- AsCdPbSb [Cc]: PBEsol frequency of the lowest Γ-point optical mode (negative values denote imaginary frequencies) 28.34 cm-1
- CoHf2V3 [R-3m], +2% uniaxial strain along [11-20]: AM05 computed band-gap energy 0.00 eV
- B2BaMgO5 [C2], -1% biaxial strain in the (100) plane: r2SCAN computed minimum vertical band gap 5.383 eV
- SeSn3Te5Zn3 [Cm]: rVV10 bulk modulus B 25 GPa
- PdSiSr [P6_3/mmc]: PBEsol mean density of states in a window of roughly ±0.2 eV centred on E_F 0.920 states/eV per atom, polarization-averaged intraband plasma energy 5.242 eV, intraband plasma energy for polarisation parallel to the basal plane 6.266 eV, c-axis Drude plasma frequency 1.977 eV, ⟨ρλ⟩ (orientational average) 10.22 10⁻¹⁶ Ω m², ρλ figure of merit for basal-plane transport 7.367 10⁻¹⁶ Ω m²
- Pt2SSe [P-4m2], -3% uniaxial strain along [110]: r2SCAN cell volume per atom 20.0 A^3/atom
- Cd2Pt [Cmcm]: r2SCAN cell volume per atom 18.1 A^3/atom
- AlTaZr [Imma]: PET-OMAD-S (machine-learned potential) frequency of the lowest Γ-point optical mode (negative values denote imaginary frequencies) 82.33 cm-1
- KNaTeBr6 [P312]: LDA one-third of the trace of the high-frequency dielectric tensor 3.583, isotropically averaged refractive index n(λ → ∞) 1.893, optical anisotropy Δn (n_e − n_o) -0.077
- ferroelectric LiNbO3: WC cell volume per atom 10.6 A^3/atom; vs measured: volume = 10.55 Å³/atom (diffraction)
- NaPS3 [Immm]: PBEsol (remark: without LO-TO splitting) highest optical phonon frequency at Γ 646 cm-1
- AlV3O6 [R3]: PBEsol (remark: not the ground state) speed of sound (shear waves, polycrystal) 3.436 km/s, Debye temperature from elastic constants 523.8 K
- AsBaNi [P-6m2]: PET-OMat-S (machine-learned potential) cell volume per atom 24.4 A^3/atom
- La2Y2GePTe2 [P2/m]: PET-OMat-S (machine-learned potential) arithmetic mean of the Voigt and Reuss shear moduli 35.05 GPa, VRH Young's modulus 88.09 GPa, highest Γ-point phonon frequency of the simulation cell 253.8 cm-1, formation energy referenced to the P2/m phases of La4GePTe2 and Y4GePTe2 21.62 meV atom⁻¹, Hill-averaged Poisson ratio 0.257, speed of sound (longitudinal, polycrystalline) 4.312 km/s
- Cd2O5Zn3 [Imm2]: r2SCAN+rVV10 cell volume per atom 13.3 A^3/atom
- SnSi3 [R3m], -1.6% biaxial strain in the (0001) plane: GFN1-xTB (tight binding) cell volume per atom 23.6 A^3/atom
- AgInMn2Te4 [I-42m], +1.5% biaxial strain in the (001) plane: MACE-MPA-0+D3(BJ) (machine-learned potential) frequency of the lowest Γ-point optical mode (negative values denote imaginary frequencies) 35.02 cm-1
- Bi2CaO6Sr [R3], -2.25% biaxial strain in the (10-10) plane: rev-vdW-DF2 cell volume per atom 15.5 A^3/atom
- CO2 [C2]: PBEsol one-third of the trace of the high-frequency dielectric tensor 2.791, isotropically averaged refractive index n(λ → ∞) 1.671; vs measured: CO2 (solid, Pa-3): refractive index = 1.41 (at 589 nm)
- Ag2AuPd5 [P2/m]: EAM (force field) cell volume per atom 15.5 A^3/atom
- V5S4 [I4/m]: vdW-DF-cx computed band-gap energy 0.00 eV
- AuIn [Pm-3m]: r2SCAN computed band-gap energy 0.00 eV; vs measured: AuIn (phase not stated): band gap = 0 eV (a metal, no gap)
- Au2FeSb [I4/mmm]: HSE06 (remark: not the ground state; doubtful) formation enthalpy 0.09 eV/atom
- Li5Ni [P-62m], on the lattice of Li5Pd: TPSS mean density of states in a window of roughly ±0.2 eV centred on E_F 0.394 states/eV per atom